Relaxed structures from a DFT study of As on O's site in HfO2 (P42/nmc)

They can include metastable forms and reference structures, such as a clean host or a free molecule. Learned potentials proposed many of the starting structures, and made any amorphous part.

A periodic cell (AsHf48O95, charge +1), relaxed in r2SCAN:
144
Lattice="0 -7.1528 10.4038 7.1528 -10.7293 0 7.1528 10.7293 0" pbc="T T T"
O 4.473 -6.246 0.328
O 8.176 -6.184 0.277
O 4.603 -2.788 0.31
O 8.22 -2.665 0.327
O 8.105 0.841 0.317
O 4.647 0.891 0.263
O 11.692 0.933 0.282
O 8.106 4.429 0.347
O 8.134 8.002 0.286
O 11.667 -2.703 0.373
As 1.296 0.877 0.446
O 4.721 4.505 0.37
Hf 4.323 -0.943 1.243
Hf 7.923 -4.388 1.323
Hf 11.504 -0.865 1.266
Hf 4.315 2.709 1.298
Hf 7.923 2.654 1.341
Hf 11.468 2.707 1.335
Hf 7.93 6.176 1.32
Hf 4.304 -4.496 1.381
Hf 11.524 -4.471 1.373
Hf 7.919 -0.916 1.376
Hf 7.76 -7.69 1.48
Hf 0.581 -1.24 1.542
O 2.557 -1.137 2.244
O 9.671 -7.953 2.311
O 6.147 -4.554 2.306
O 9.706 -4.555 2.328
O 9.765 -0.988 2.33
O 6.117 -0.922 2.336
O 6.14 2.576 2.32
O 9.723 2.552 2.309
O 6.193 6.132 2.344
O 2.532 -4.474 2.36
O 6.053 -7.976 2.471
O 13.145 -1.077 2.48
O 4.262 0.863 2.847
O 7.893 -9.956 2.944
O 4.274 -6.242 2.905
O 4.376 -2.763 2.901
O 7.907 -2.712 2.884
O 7.926 0.785 2.917
O 11.536 0.858 2.868
O 4.371 4.408 2.935
O 7.895 -6.214 2.984
O 11.499 -2.935 3.016
O 0.728 -2.767 2.981
O 7.947 4.36 2.965
Hf 6.067 0.904 3.846
Hf 6.044 -6.194 3.942
Hf 9.727 -6.217 3.921
Hf 9.703 -2.694 3.901
Hf 2.585 -2.62 3.905
Hf 6.114 -2.625 3.911
Hf 9.731 0.875 3.901
Hf 2.516 0.97 3.919
Hf 6.136 4.472 3.941
Hf 6.105 -9.782 3.968
Hf 2.538 -6.213 4.004
Hf 13.235 -2.671 4.039
O 9.711 -8.004 4.919
O 2.536 -4.402 4.921
O 6.124 -4.41 4.92
O 6.143 -0.864 4.916
O 9.915 -0.944 4.93
O 2.583 -0.817 4.89
O 6.308 2.647 4.94
O 9.728 2.666 4.873
O 6.166 -11.561 4.979
O 6.181 -7.982 4.99
O 13.423 -4.503 4.989
O 9.802 -4.449 4.959
O 4.426 -9.774 5.475
O 7.972 -9.77 5.522
O 11.632 -6.273 5.513
O 4.382 -6.206 5.456
O 7.983 -6.192 5.53
O 0.823 -2.584 5.511
O 4.362 -2.618 5.482
O 8.019 -2.649 5.476
O 8.129 0.807 5.501
O 4.437 0.963 5.486
O 11.72 -2.703 5.605
O 8.083 4.484 5.694
Hf 8.067 -11.527 6.53
Hf 4.541 -7.995 6.507
Hf 8.06 -7.979 6.514
Hf 0.935 -4.354 6.472
Hf 4.544 -4.4 6.502
Hf 8.095 -4.42 6.525
Hf 4.521 -0.843 6.501
Hf 11.652 -0.839 6.487
Hf 8.102 2.592 6.453
Hf 11.683 -8.028 6.578
Hf 11.69 -4.496 6.58
Hf 8.105 -0.933 6.557
O 2.718 -7.749 7.416
O 6.265 -11.641 7.546
O 9.871 -11.57 7.507
O 9.833 -8.059 7.512
O 2.715 -4.618 7.469
O 9.845 -4.431 7.547
O 6.316 -4.214 7.471
O 6.301 -0.798 7.506
O 6.302 -8.151 7.572
O 13.499 -4.645 7.597
O 9.889 -0.897 7.557
O 6.345 2.869 7.572
O 4.473 -9.844 8.034
O 4.796 -6.186 7.952
O 8.099 -13.467 8.071
O 8.082 -9.907 8.142
O 8.051 -6.234 8.08
O 11.56 -6.246 8.085
O 11.696 -2.786 8.149
O 4.496 -2.609 8.066
O 8.109 -2.583 8.135
O 4.545 0.987 8.113
O 8.129 1.009 8.086
O 0.999 -6.252 8.947
Hf 3.069 -6.232 9.001
Hf 6.32 -13.39 9.113
Hf 2.738 -9.92 9.127
Hf 6.248 -9.861 9.079
Hf 9.872 -9.836 9.127
Hf 9.804 -6.249 9.115
Hf 6.279 -2.702 9.122
Hf 9.896 -2.708 9.133
Hf 2.731 -2.623 9.079
Hf 6.328 0.896 9.124
Hf 6.372 -6.331 9.23
Hf 13.274 -6.237 9.188
O 3.191 -8.129 9.872
O 3.154 -4.361 9.947
O 6.434 -11.633 10.098
O 10.009 -11.628 10.111
O 9.982 -8.023 10.088
O 6.447 -4.492 10.078
O 9.891 -4.489 10.133
O 6.413 -0.866 10.086
O 6.304 -15.118 10.227
O 6.381 -8.125 10.168
O 13.398 -8.086 10.229
O 9.897 -0.925 10.159

A periodic cell (AsHf48O95, atomic moments summing to 0.7 μB), relaxed in r2SCAN:
144
Lattice="0 -7.1528 10.4038 7.1528 -10.7293 0 7.1528 10.7293 0" pbc="T T T"
O 4.541 -6.271 0.322
O 8.233 -6.182 0.289
O 4.615 -2.769 0.347
O 4.755 0.919 0.345
O 11.681 0.957 0.282
O 8.128 4.459 0.323
O 8.181 8.056 0.345
O 8.233 -2.672 0.353
O 11.733 -2.679 0.383
O 8.135 0.836 0.35
O 4.787 4.519 0.403
As 1.394 0.856 0.458
Hf 4.364 -0.894 1.231
Hf 7.959 -4.407 1.337
Hf 11.521 -0.83 1.257
Hf 4.348 2.713 1.296
Hf 7.944 2.672 1.311
Hf 11.488 2.7 1.347
Hf 7.953 6.217 1.304
Hf 7.804 -7.711 1.446
Hf 4.36 -4.496 1.387
Hf 11.544 -4.454 1.388
Hf 7.938 -0.918 1.4
Hf 0.634 -1.189 1.625
O 9.697 -7.997 2.297
O 6.199 -4.617 2.311
O 9.733 -4.585 2.346
O 2.635 -1.174 2.28
O 9.793 -1.014 2.329
O 6.176 2.565 2.324
O 9.731 2.586 2.322
O 6.221 6.175 2.345
O 6.105 -8.043 2.443
O 2.558 -4.506 2.354
O 6.131 -0.959 2.364
O 13.14 -1.092 2.496
O 4.325 -6.282 2.901
O 7.935 -2.737 2.902
O 4.289 0.834 2.881
O 11.529 0.853 2.88
O 4.4 4.395 2.941
O 7.95 4.367 2.894
O 7.939 -6.277 2.995
O 11.508 -2.97 3.027
O 4.423 -2.88 2.958
O 0.764 -2.768 3.02
O 7.949 0.758 2.954
O 7.906 -10.132 3.092
Hf 2.547 -6.251 3.931
Hf 6.099 -6.256 3.943
Hf 9.767 -6.269 3.941
Hf 2.625 -2.704 3.93
Hf 9.724 -2.71 3.925
Hf 6.156 -2.644 3.948
Hf 6.087 0.888 3.86
Hf 9.736 0.886 3.942
Hf 6.181 4.435 3.927
Hf 6.099 -9.874 3.989
Hf 13.248 -2.732 4.04
Hf 2.547 0.873 3.979
O 9.732 -8.064 4.924
O 2.66 -4.485 4.93
O 6.202 -4.458 4.914
O 2.612 -0.917 4.934
O 6.232 -0.864 4.945
O 9.843 -0.937 4.935
O 6.245 2.635 4.943
O 9.814 2.685 4.873
O 6.2 -11.64 5.022
O 6.234 -8.071 4.984
O 9.803 -4.483 4.971
O 13.339 -4.547 4.982
O 4.441 -9.838 5.493
O 4.508 -6.259 5.467
O 11.558 -6.303 5.516
O 8.002 -6.247 5.549
O 8.031 -2.683 5.488
O 4.465 -2.633 5.51
O 4.415 0.905 5.496
O 8.031 4.474 5.508
O 8.04 -9.844 5.602
O 0.845 -2.71 5.555
O 11.641 -2.701 5.576
O 8.153 0.895 5.568
Hf 8.065 -11.644 6.545
Hf 4.569 -8.047 6.496
Hf 8.056 -8.043 6.54
Hf 4.573 -4.46 6.465
Hf 8.072 -4.47 6.529
Hf 11.613 -4.518 6.526
Hf 8.091 -0.923 6.508
Hf 8.076 2.677 6.532
Hf 11.63 -8.073 6.551
Hf 0.905 -4.485 6.556
Hf 4.527 -0.874 6.562
Hf 11.641 -0.891 6.561
O 2.763 -7.788 7.378
O 2.762 -4.476 7.45
O 9.855 -11.583 7.539
O 9.831 -8.008 7.535
O 6.309 -4.201 7.476
O 6.332 -0.681 7.505
O 6.283 -11.648 7.574
O 6.298 -8.112 7.596
O 9.831 -4.413 7.565
O 13.383 -4.445 7.571
O 9.833 -0.783 7.554
O 6.256 2.797 7.559
O 4.742 -6.146 7.995
O 8.088 -13.446 8.118
O 4.502 -9.861 8.062
O 0.914 -6.151 8.146
O 8.046 -6.199 8.117
O 11.598 -6.2 8.102
O 11.615 -2.608 8.135
O 4.541 -2.491 8.114
O 8.098 -2.541 8.116
O 4.503 0.975 8.131
O 8.079 -9.862 8.175
O 8.13 1.169 8.184
Hf 2.895 -6.201 8.856
Hf 6.258 -13.387 9.097
Hf 2.747 -9.876 9.15
Hf 6.258 -9.862 9.116
Hf 9.859 -9.84 9.149
Hf 9.82 -6.239 9.13
Hf 13.369 -6.217 9.098
Hf 6.299 -2.681 9.145
Hf 9.839 -2.68 9.145
Hf 2.739 -2.617 9.078
Hf 6.31 0.948 9.128
Hf 6.33 -6.329 9.236
O 3.287 -8.068 9.822
O 3.222 -4.36 9.918
O 6.438 -11.636 10.121
O 10.048 -11.618 10.138
O 9.995 -8.024 10.098
O 6.5 -4.478 10.068
O 9.879 -4.461 10.144
O 6.473 -0.83 10.074
O 6.377 -15.15 10.177
O 6.406 -8.123 10.188
O 13.438 -8.001 10.223
O 9.933 -0.91 10.168

A periodic cell (AsHf48O95, charge +2, atomic moments summing to 0.7 μB), relaxed in r2SCAN with forces of up to 0.12 eV/Å left:
144
Lattice="0 -7.1528 10.4038 7.1528 -10.7293 0 7.1528 10.7293 0" pbc="T T T"
O 8.197 -6.098 0.237
O 4.587 0.896 0.212
O 11.709 0.971 0.221
O 4.472 -6.258 0.286
O 4.563 -2.783 0.266
O 8.187 -2.625 0.263
O 8.089 0.842 0.278
O 8.087 4.416 0.303
O 4.553 4.471 0.289
O 8.082 7.971 0.278
O 11.768 -2.656 0.354
As 1.241 0.888 0.449
Hf 4.359 -0.956 1.204
Hf 11.544 -0.816 1.229
Hf 4.336 -4.497 1.345
Hf 11.552 -4.45 1.309
Hf 7.942 -4.332 1.294
Hf 4.308 2.693 1.288
Hf 7.943 2.654 1.313
Hf 11.494 2.723 1.324
Hf 7.949 6.141 1.305
Hf 7.789 -7.612 1.416
Hf 7.939 -0.9 1.36
Hf 0.638 -1.286 1.589
O 2.602 -1.202 2.215
O 9.639 -8.07 2.27
O 6.18 -4.587 2.275
O 9.728 -4.559 2.282
O 2.562 -4.511 2.34
O 9.8 -1.006 2.286
O 6.136 -0.925 2.317
O 9.742 2.533 2.283
O 6.152 2.553 2.283
O 6.194 6.037 2.296
O 6.113 -8.002 2.414
O 13.16 -1.126 2.467
O 7.934 -2.709 2.844
O 4.274 0.84 2.818
O 11.572 0.845 2.821
O 7.907 -10.096 2.914
O 4.314 -6.283 2.873
O 4.421 -2.797 2.877
O 7.953 0.767 2.898
O 4.361 4.334 2.887
O 7.973 4.336 2.934
O 7.939 -6.229 2.963
O 11.531 -2.995 2.996
O 0.744 -2.822 2.966
Hf 6.085 0.898 3.808
Hf 6.136 -9.806 3.937
Hf 6.088 -6.197 3.922
Hf 9.761 -6.201 3.908
Hf 9.741 -2.692 3.864
Hf 2.635 -2.636 3.888
Hf 6.15 -2.613 3.902
Hf 9.761 0.872 3.88
Hf 2.528 0.976 3.901
Hf 6.145 4.461 3.896
Hf 2.572 -6.22 3.976
Hf 13.25 -2.669 4.037
O 6.196 -8.006 4.945
O 9.702 -7.989 4.887
O 13.432 -4.515 4.943
O 2.594 -4.413 4.916
O 6.132 -4.406 4.886
O 9.819 -4.448 4.94
O 9.942 -0.951 4.887
O 2.598 -0.831 4.857
O 6.167 -0.849 4.912
O 6.305 2.633 4.92
O 9.772 2.662 4.856
O 6.191 -11.569 4.977
O 4.437 -9.795 5.438
O 4.415 -6.218 5.424
O 4.377 -2.606 5.447
O 8.021 -2.643 5.435
O 4.412 0.966 5.45
O 7.995 -9.774 5.475
O 11.623 -6.273 5.457
O 7.957 -6.185 5.502
O 0.838 -2.6 5.486
O 8.162 0.81 5.485
O 11.721 -2.7 5.566
O 8.098 4.481 5.652
Hf 0.943 -4.36 6.447
Hf 8.097 2.593 6.429
Hf 8.074 -11.536 6.497
Hf 4.536 -8.012 6.453
Hf 8.053 -7.983 6.476
Hf 11.689 -8.025 6.541
Hf 11.665 -4.497 6.528
Hf 4.521 -4.407 6.46
Hf 8.079 -4.411 6.49
Hf 8.071 -0.929 6.536
Hf 4.508 -0.834 6.468
Hf 11.644 -0.85 6.471
O 2.717 -7.753 7.393
O 6.308 -4.215 7.434
O 6.272 -11.638 7.528
O 9.88 -11.528 7.481
O 6.295 -8.141 7.534
O 9.83 -8.061 7.477
O 2.707 -4.666 7.458
O 9.836 -4.409 7.519
O 9.867 -0.879 7.523
O 6.273 -0.828 7.508
O 6.346 2.946 7.539
O 13.493 -4.639 7.551
O 4.791 -6.178 7.92
O 4.461 -9.837 8.011
O 11.53 -6.226 8.023
O 4.455 -2.658 8.036
O 8.123 -13.457 8.056
O 8.071 -9.883 8.088
O 8.045 -6.227 8.053
O 11.689 -2.754 8.107
O 8.096 -2.585 8.1
O 4.569 1.038 8.092
O 8.093 1.025 8.083
Hf 3.085 -6.267 8.939
Hf 6.248 -9.842 9.046
O 0.996 -6.254 8.992
Hf 6.322 -13.35 9.066
Hf 2.724 -9.927 9.101
Hf 9.862 -9.797 9.05
Hf 9.793 -6.238 9.085
Hf 13.237 -6.191 9.1
Hf 6.264 -2.705 9.064
Hf 9.888 -2.711 9.099
Hf 2.745 -2.62 9.12
Hf 6.37 -6.316 9.198
Hf 6.314 0.904 9.169
O 3.115 -8.118 9.877
O 2.935 -4.448 10.012
O 6.395 -11.609 10.085
O 10.041 -11.56 10.066
O 10.005 -8.007 10.062
O 6.39 -4.483 10.059
O 9.868 -4.486 10.113
O 6.337 -0.899 10.086
O 9.877 -0.932 10.134
O 6.353 -15.093 10.173
O 6.322 -8.103 10.15
O 13.478 -7.994 10.237

A periodic cell (AsHf48O95, charge +4, atomic moments summing to 0.8 μB), relaxed in r2SCAN:
144
Lattice="0 -7.1528 10.4038 7.1528 -10.7293 0 7.1528 10.7293 0" pbc="T T T"
O 7.877 -5.928 0.211
O 11.666 0.973 0.196
O 4.6 -6.304 0.264
O 4.228 -2.557 0.334
O 8.044 -2.616 0.276
O 11.743 -2.597 0.318
O 4.363 0.894 0.286
O 8.066 0.901 0.258
O 4.262 4.365 0.343
O 7.995 4.451 0.277
O 7.865 7.804 0.287
As 2.209 0.806 0.924
Hf 7.942 -7.627 1.194
Hf 4.525 -4.456 1.203
Hf 11.648 -0.785 1.224
Hf 11.662 -4.435 1.255
Hf 8.208 -0.85 1.312
Hf 8.196 2.676 1.303
Hf 11.725 2.702 1.334
Hf 8.125 -4.283 1.413
Hf 0.674 -1.244 1.382
Hf 4.737 -0.909 1.385
Hf 4.686 2.698 1.393
Hf 8.15 6.112 1.411
O 2.724 -0.56 2.009
O 2.613 2.225 2.066
O 6.34 -8.09 2.348
O 6.269 -4.334 2.298
O 9.959 -0.981 2.341
O 9.946 2.7 2.318
O 6.297 6.044 2.301
O 9.881 -4.604 2.357
O 2.793 -4.453 2.38
O 13.266 -1.147 2.389
O 6.467 -0.908 2.383
O 6.437 2.663 2.375
O 4.583 -6.271 2.847
O 8.11 -6.309 2.823
O 11.702 0.872 2.838
O 0.972 -2.687 2.872
O 8.148 -2.723 2.925
O 4.47 -2.427 2.919
O 4.603 0.871 2.933
O 8.204 0.879 2.86
O 4.449 4.159 2.946
O 8.169 4.456 2.915
O 8.001 -10.203 3.01
O 11.655 -2.987 2.958
Hf 2.828 -6.307 3.896
Hf 6.314 -6.268 3.949
Hf 6.308 -2.634 3.938
Hf 9.935 -2.638 3.932
Hf 6.413 0.911 3.899
Hf 9.957 0.898 3.933
Hf 6.325 4.442 3.912
Hf 6.307 -9.866 3.963
Hf 9.882 -6.133 3.995
Hf 2.753 -2.83 3.994
Hf 13.408 -2.71 3.97
Hf 2.701 0.852 3.98
O 9.748 -8.016 4.791
O 6.353 -8.063 4.936
O 6.301 -4.45 4.91
O 2.681 -0.984 4.852
O 9.983 2.668 4.9
O 6.337 -11.665 4.967
O 2.775 -4.568 4.957
O 13.411 -4.524 4.952
O 9.826 -4.379 4.998
O 9.896 -0.876 4.96
O 6.213 -0.825 4.958
O 6.198 2.646 4.984
O 4.605 -6.278 5.443
O 4.555 -9.856 5.483
O 8.126 -9.862 5.527
O 8.077 -6.203 5.461
O 11.534 -6.23 5.483
O 0.938 -2.772 5.463
O 4.498 -2.705 5.481
O 11.684 -2.655 5.49
O 7.981 -2.604 5.502
O 4.271 0.895 5.538
O 8.081 0.934 5.47
O 8.007 4.423 5.503
Hf 8.067 -8.039 6.449
Hf 8.052 -11.69 6.479
Hf 4.506 -8.061 6.484
Hf 11.597 -8.05 6.484
Hf 0.835 -4.515 6.539
Hf 4.52 -4.491 6.484
Hf 11.582 -4.451 6.515
Hf 8.037 -4.404 6.486
Hf 4.466 -0.895 6.49
Hf 11.609 -0.892 6.543
Hf 8.024 -0.836 6.54
Hf 7.969 2.677 6.566
O 2.688 -7.904 7.437
O 2.704 -4.58 7.449
O 6.268 -11.626 7.533
O 9.841 -11.645 7.524
O 6.303 -8.066 7.532
O 9.818 -8.025 7.494
O 6.289 -4.426 7.548
O 6.236 -0.831 7.543
O 9.8 -4.409 7.553
O 13.351 -4.447 7.56
O 9.817 -0.83 7.563
O 6.186 2.74 7.585
O 8.046 -13.421 8.046
O 4.577 -6.253 8.014
O 11.548 -6.199 8.027
O 4.434 -9.751 8.087
O 8.059 -9.848 8.089
O 0.813 -6.222 8.121
O 8.039 -6.233 8.059
O 4.446 -2.728 8.079
O 8.024 -2.613 8.092
O 11.589 -2.628 8.073
O 4.457 0.934 8.102
O 8.02 0.948 8.082
Hf 2.723 -6.223 8.801
Hf 6.274 -9.753 9.03
Hf 13.284 -6.223 9.015
Hf 6.243 -13.302 9.065
Hf 2.669 -9.858 9.141
Hf 9.829 -9.793 9.067
Hf 6.305 -6.249 9.087
Hf 9.791 -6.204 9.076
Hf 6.234 -2.725 9.084
Hf 9.806 -2.676 9.075
Hf 2.69 -2.585 9.101
Hf 6.226 0.839 9.129
O 2.183 -8.025 9.947
O 5.991 -11.478 10.037
O 2.216 -4.403 9.959
O 9.878 -8 10.125
O 9.806 -4.439 10.134
O 5.982 -0.98 10.058
O 6.477 -15.235 10.154
O 9.917 -11.529 10.15
O 6.189 -8.013 10.169
O 13.574 -7.913 10.226
O 6.174 -4.495 10.175
O 9.868 -0.939 10.174
